| Compound | Space group | System | Theory | Remark | Result | experiment |
|---|---|---|---|---|---|---|
| KLaSn2O6 | P4/mmm, #123 | - | SevenNet-0+D3(BJ) (machine-learned potential) | - | lowest optical phonon at the zone centre (negative if imaginary) 34.16 cm⁻¹ | - |
| WMo3S8 | Pmm2, #25 | +2.4% biaxial strain parallel to (001) | PBE+D3(BJ) | - | longest distance from Mo to its first shell of neighbours 2.416 Å; strain normal to the (001) plane -0.648 % | - |
| Nb4Zn3Al6Si3 | Pmm2, #25 | constrained to the Nb4Zn3Ga6Si3 lattice | DFT (LDA) | - | density of states within about 0.4 eV of the Fermi level 0.278 states/eV per atom | - |
| MgSbF5 | P21/c, #14 | - | DFT (r2SCAN) | doubtful | hole mass (harmonic mean over directions) 3.089 m_e | - |
| MnZnPd2 | Pmmm, #47 | - | DFT-PBE | - | density of states within about 0.2 eV of the Fermi level 0.313 states/eV per atom; mean Fermi velocity 6.300 10⁵ m/s; spin polarisation near the Fermi level -15.31 %; largest spin moment on one atom 3.887 μB | - |
| AuCuGa2O4 | P-6m2, #187 | pressure: 3 GPa | DFT (LDA) | - | calculated smallest direct gap 1.505 eV | - |
| W3GeSi5 | Fmm2 | -1% uniaxial strain along [001] | PBE+SOC | doubtful | density of states within about 0.2 eV of the Fermi level 0.085 states/eV per atom | - |
| NaAgCl2 | P4/mmm, #123 | - | PET-OMat-S (machine-learned potential) | - | elastic constant C44 10.46 GPa | - |
| Mo4S5Te3 | Pm, #6 | uniaxial strain ∥ [010]: +1% | PBE+D3(BJ) | - | volume 19.9 Å³/atom | - |
| diamond (C) | - | +0.5% biaxial strain parallel to (001) | hybrid DFT (HSE06) | - | calculated band gap 5.16 eV | unstrained C (diamond, Fd-3m): band gap 5.5 eV (300 K) |
| CuAu-I-type Ga2SbAs | - | - | DFT-PBE | - | lattice constant a 4.235 Å; lattice constant c 5.983 Å; density 5.201 g/cm³; mean distance to the nearest neighbour 2.565 Å | - |
| GaSe | I4/mcm | +1.2% uniaxial strain along [110] | DFT-PBEsol | - | volume 22.4 Å³/atom | unstrained GaSe (P63/mmc): volume 24.24 Å³/atom (diffraction) |
| Si5Ge3Sn2 | R3m, #160 | +1.5% biaxial strain parallel to (0001) | PET-OMat-S (machine-learned potential) | - | energy relative to the unstrained cell 4.664 meV/atom; mean in-plane stress, positive in tension 2.008 GPa | - |
| Ti2InC | P63/mmc, #194 | pressure: 3 GPa | CHGNet 0.3.0 (machine-learned potential) | without LO-TO splitting | highest zone-center phonon frequency 456 cm-1 | - |
| Au4PbSiP2Sb2 | Amm2, #38 | - | DFT-PBEsol | - | formation energy 0.17 eV/atom | - |
| SnBr4 | P21/c, #14 | sheared by +2.25% between the [010] and [001] axes | r2SCAN+D3(BJ) | - | mean distance to the nearest neighbour 2.455 Å; shortest distance from Sn to its first shell of neighbours 2.451 Å; longest distance from Sn to its first shell of neighbours 2.458 Å | - |
| Ca2ScSbO6 | I4/m | - | DFT-PBEsol | - | mean electron effective mass 0.61 m_e | - |
| AlGa3As4 | Cm, #8 | Cm site ordering, fraction of unlike pairs = 46% | PBE0@PBE | - | calculated band gap 2.26 eV | Ga0.75Al0.25As (alloy, F-43m): band gap 1.81 eV (film, 300 K, direct, reflectivity) |
| TaNbO5 | P21/m, #11 | uniaxial strain ∥ [010]: -2.4% | DFT-PBEsol | - | calculated band gap 2.21 eV | - |
| trigonal Te | P3121, #152 | uniaxial strain ∥ [11-20]: -0.75% | DFT (r2SCAN) | - | volume 36.0 Å³/atom | unstrained Te (P3121): volume 34.00 Å³/atom (diffraction) |
| PrDy3CoS7 | Cm, #8 | - | DFT-PBE | - | formation energy -1.94 eV/atom | - |
| Cd2BeS2Se | P3m1, #156 | - | DFT-PBE | doubtful | static dielectric constant 12.0 | - |
| Pt2GeSi | Pmc21, #26 | - | DFT (r2SCAN) | - | longest distance from Pt to its first shell of neighbours 2.970 Å | - |
| HfZrGe2O8 | Cm, #8 | - | HSEsol | - | calculated smallest direct gap 5.819 eV | - |
| HfTiO4 | Cm | - | hybrid DFT (HSE06) | - | calculated band gap 4.70 eV | HfTiO4 (orthorhombic, Pbcn): optical gap 3.42 eV (film, annealed, indirect allowed transition, XPS Hf:Ti 0.38:0.62, optical absorption) |
| AuSn2Sb2 | C2/c, #15 | - | PET-OMat-S (machine-learned potential) | - | volume 26.3 Å³/atom | - |
| Au3Ga3Se5Te | Cm, #8 | - | PBE+D3(BJ) | - | density 7.430 g/cm³; mean distance to the nearest neighbour 2.476 Å; lattice constant a 18.03 Å; lattice constant b 4.012 Å; lattice constant c 8.362 Å; β of the conventional cell 102.2 ° | - |
| PtPd3Ge2Si2 | Pm, #6 | pressure: 4 GPa | PET-OMAD-S (machine-learned potential) | - | volume 14.9 Å³/atom | - |
| rock-salt TiN | Fm-3m | - | DFT-PBEsol | - | bulk modulus 302 GPa | bulk modulus 288 GPa (rock salt (B1)) |
| Sr2HfZrO6 | P4/mmm | at 6 GPa | DFT-PBEsol | - | elastic constant C33 412.6 GPa; elastic constant C44 81.03 GPa | - |
| Ti2NbCN2 | I4mm, #107 | constrained to the Hf2NbCN2 lattice | DFT-PBEsol | - | mean distance to the nearest neighbour 2.166 Å; mean distance from the Ti site to its 6 nearest neighbours 2.242 Å | - |
| Sc3B5Sb8 | P3m1, #156 | - | PBE+D3(BJ) | - | formation energy 0.22 eV/atom | - |